Calculated properties

Compound, Symmetry, Functional, Compression modulus [GPa], lab value
HfNbC2, R-3m, DFT-r2SCAN, 280, -
Pt2Te3, #166, r2SCAN+D4, 61, -
BaBiMnSn, #139, r2SCAN+rVV10, 38, -
CoMo2, #140, DFT-r2SCAN, 257, -
Pt5Te6, #166, r2SCAN+D4, 61, -
YAG (Al5O12Y3), #230, DFT-r2SCAN, 187, bulk modulus 180 GPa
N2Nd3O, #164, DFT-r2SCAN, 99, -
Cs(OF2)(PF6), P21/c, r2SCAN+rVV10, 13, -
Ta9Ir8AuGa2Ge7, Imm2, DFT-r2SCAN, 208, -
O4SrW, #230, r2SCAN+U, 46, "O4SrW (scheelite, I41/a): bulk modulus 63 GPa (powder, ADXRD in diamond-anvil cell)"
modified-fluorite O2Ru, -, DFT-r2SCAN, 267, bulk modulus 399 GPa (cubic Pa-3)
Sc3Se4, #166, DFT-r2SCAN, 32, -
Al18Ca3CrO48SiY9, #1, r2SCAN+U, 178, -
C3Pa2U2, #12, DFT-r2SCAN, 90, -
InAl4As5, P21, r2SCAN+rVV10, 74, -
P2SY4, #166, DFT-r2SCAN, 72, -
Fe23O25, #2, r2SCAN+U, 170, "Fe0.92O (alloy, rock-salt (B1), Fm-3m): bulk modulus 147 GPa (298 K, isothermal, pressure derivative fixed at 4, diamond-anvil x-ray diffraction)"
MgO3V, #161, DFT-r2SCAN, 177, -
NaW3O8, Pmma, DFT-r2SCAN, 233, -
Sc3Al17N17, P3m1, DFT-r2SCAN, 178, -
BiLiTe2, #227, r2SCAN+rVV10, 34, -
As2La16O16Se2Te3, #12, r2SCAN+rVV10, 89, -
Ge9N10O3, #176, DFT-r2SCAN, 120, -
Al10Li5N20Nb3V2, #4, DFT-r2SCAN, 143, -
Ba3Ca4Ru, C2/m, DFT-r2SCAN, 12, -
MgNi(BO3)2, R-3, r2SCAN+U, 162, -
β-HgS, -, DFT-r2SCAN, 58, "HgS (cinnabar): bulk modulus 19.4 GPa (isothermal, powder XRD)"
Ir6LiMn, #47, DFT-r2SCAN, 275, -
Ga2MgSe2Te2, #5, r2SCAN+rVV10, 36, -
Hf2Mn3Ir, R-3m, DFT-r2SCAN, 139, -
W4Al3B4, Immm, DFT-PBEsol, 253, -
TiNbMn2Ni4Sb4, I-4, DFT-r2SCAN, 127, -